First-principles data

Calculations on ordered AlAs$_{0.25}$Sb$_{0.75}$ (P3m1) (ε_[0001] = +1.5%, uniaxial) with PBE0 yield a calculated band gap of 1.57 eV.
Calculations on Cu$_2$O$_3$ (Fdd2) (using the Ag$_2$O$_3$ cell parameters) with GGA-PBEsol (remark: doubtful: the gap is so narrow that the bands may be crossed or inverted) yield a calculated band gap of 0.02 eV.
With M05-2X, we obtain for AgRhO$_2$ (P6$_3$/mmc) a calculated band gap of 5.61 eV. In the lab, AgRhO2 (R-3m) shows a band gap of 1.7 eV (powder, diffuse reflectance).
Calculations on CaGa2As2O7 (R32) with HSE yield a calculated band gap of 5.33 eV.
With HSE, we obtain for ordered TlCd$_{0.5}$Zn$_{0.5}$F$_3$ (P4/mmm) (biaxially strained by -1.2% in the (001) plane) a calculated band gap of 5.18 eV.
With SOGGA11-X, we obtain for Au$_2$HPS$_4$ (P1) (biaxially strained by +2% in the (001) plane) a calculated band gap of 4.93 eV.
With HSE, we obtain for Ti$_2$CGe MAX phase (biaxially strained by +1.5% in the (10-10) plane) a calculated band gap of 0.00 eV. Experimentally, unstrained Ti2CGe (P63/mmc) has a band gap of 0 eV (a metal, no gap).
Calculations on spinel ZnGa2O4 (Fd-3m) (at 6 GPa) with revPBE0 yield a calculated band gap of 5.35 eV.
Calculations on ordered MgS$_{0.25}$Se$_{0.75}$ (R3m) with HSE yield a calculated band gap of 3.66 eV.
Calculations on LaTe2 (C2/m) with RS-DDH yield a calculated band gap of 0.91 eV.
With HSE, we obtain for AlGaSb2O8 (P2) (-1% biaxial strain in the (001) plane) a calculated band gap of 3.79 eV.
With r²SCAN, we obtain for HfZrMoCu (P4mm) a calculated band gap of 0.00 eV.
Calculations on wurtzite GaAs (P6$_3$mc) (under biaxial strain of -1.5% in the (11-20) plane, other dimensions fixed) with MS1 yield a calculated band gap of 0.84 eV. In experiments on unstrained GaAs (phase not stated), the band gap is 1.42 eV (crystalline material).
With mTASK, we obtain for ordered Hg$_{0.25}$Mg$_{0.75}$Se$_{0.75}$Te$_{0.25}$ (P3m1) a calculated band gap of 1.91 eV.
With HSE, we obtain for La$_2$InFeO$_6$ (R-3) (remark: not the ground state) a calculated band gap of 3.37 eV.
With r²SCAN+D3(BJ), we obtain for Sn$_3$Pt$_2$S$_8$Se$_2$ (P3m1) a calculated band gap of 0.64 eV.
With GGA-PBEsol, we obtain for Ba$_2$LaSbO$_6$ (Fm-3m) (using the Ba$_2$YSbO$_6$ cell parameters) a calculated band gap of 4.44 eV.
Calculations on CaZnAl (Imma) with HSE yield a calculated band gap of 0.00 eV.
Calculations on Zr$_2$CoRh (P4/mmm) with HSE yield a calculated band gap of 0.00 eV.
Calculations on Ga2AlPSb2 (Imm2) with r²SCAN yield a calculated band gap of 0.94 eV.
Calculations on KTlS (P3m1) with r²SCAN0 yield a calculated band gap of 3.17 eV.
Calculations on Sr2YAuO6 (Fm-3m) (on the lattice of Ba2YAuO6) with HSE yield a calculated band gap of 3.31 eV.
Calculations on kesterite Ag$_2$ZnSiS$_4$ (ε_[110] = +0.8%, uniaxial) with HSE yield a calculated band gap of 2.78 eV. Experiment gives unstrained Ag2ZnSiS4 (Pc) an optical gap of 3.28 eV (at an unstated temperature, by diffuse reflectance spectroscopy).
With HSE, we obtain for YNiHgGe$_2$ (I-4m2) (biaxially strained by +1.5% in the (001) plane) a calculated band gap of 0.00 eV.